crystal & symmetry & system & theory & remark & vacuum work function [eV] & experiment \\
\hline
ZrCuSiAs (100) surface & P4/nmm & 7.3 Å film & optB88-vdW & - & 4.53 & - \\
BaMnCoAs2 & I-4m2 & (100) surface, 8.0 Å film & PBE & doubtful & 3.47 & - \\
hafnium zirconium molybdenum carbide HfZrMo2C4 & C2/m & (010) slab, 7.9 Å film & PBE & - & 3.69 & - \\
cobalt manganese phosphide CoMnP2 & - & (010)-oriented film, about 10 Å thick (on the ordered crystal's own axes) & PBE & doubtful: a missing or small moment may come from starting with too little spin, or none & 4.89 & - \\
Hf2GeSi3 (100) surface & C2 & 4.4 Å film & r2SCAN & - & 4.15 & - \\
ScSbS3 & - & Pb substituting for Sc in a sheet, 25% Pb & PBEsol & doubtful & 6.12 & - \\
CuP2 & P21/c & (001) surface, 3.5 Å film & PBE & - & 4.95 & - \\
CdSnGe2Te2 & R3m & 2D slab, 2 layers & LDA & doubtful & 5.70 & - \\
WTe2 & Pmn21 & sheet, 2 layers & LDA & doubtful: the result may have an error that comes from the set-up or the analysis & 4.67 & WTe2 (Pmn21): work function 4.9 eV ((001) face, laser ARPES) \\
γ-TiCu (100) surface & - & 9.4 Å film & PBE & - & 3.61 & - \\
Sn3Se2Te & P-3m1 & (11-20) surface, 6.5 Å film & revTPSS & - & 4.18 & - \\
TaSiC2 (11-20) surface & P63mc & 4.8 Å film & PBE & - & 4.20 & - \\
W5Mo intermetallic & Cmmm & (010) slab, 4.5 Å film & LDA & - & 4.82 & - \\
PdSe2 & Pa-3 & (100) surface, 9.3 Å film & PBE & - & 4.85 & PdSe2 (puckered pentagonal layered, Pbca): work function 4.88 eV (film, 20 layers, Kelvin probe force microscopy) \\
hafnium zirconium nitride HfZrN2 & C2/m & (010) slab, 7.9 Å film & vdW-DF-cx & - & 4.03 & - \\
TaS2 (tantalum(IV) sulfide) & R-3m & 2D slab, 4 layers & LDA & - & 5.32 & TaS2 (P63/mmc): work function 5.6 eV \\